Benchmark for rock-salt MnSe

Electronic dielectric constant
- calculated, r²SCAN shifted to the HSE06 gap: 7.87
- calculated, HSE06: 8.06
- calculated, r²SCAN and HSE06: 8.06
- measured: 8 (α, between 0.1 and 1.0 eV, infrared reflectivity dispersion analysis)

Formation energy
- calculated, r2SCAN: -0.9 eV/atom
- calculated, r²SCAN+U: -0.917 eV/atom
- calculated, PBE: -0.364 eV/atom
- calculated, HSE06: -1.028 eV/atom
- calculated, r²SCAN+rVV10: -0.903 eV/atom
- measured: -160 kJ/mol, or -0.85 eV/atom (formation enthalpy, powder, vapour decomposition)

Band gap
- calculated, GW (G0W0@r²SCAN): 2.41 eV
- calculated, PBE: 0.60 eV
- calculated, r2SCAN: 1.51 eV
- calculated, HSE06+D3: 2.29 eV
- calculated, HSE06: 2.31 eV
- calculated, r²SCAN+U: 1.93 eV
- calculated, r²SCAN+rVV10: 1.45 eV
- measured: 2.5 eV (NaCl type)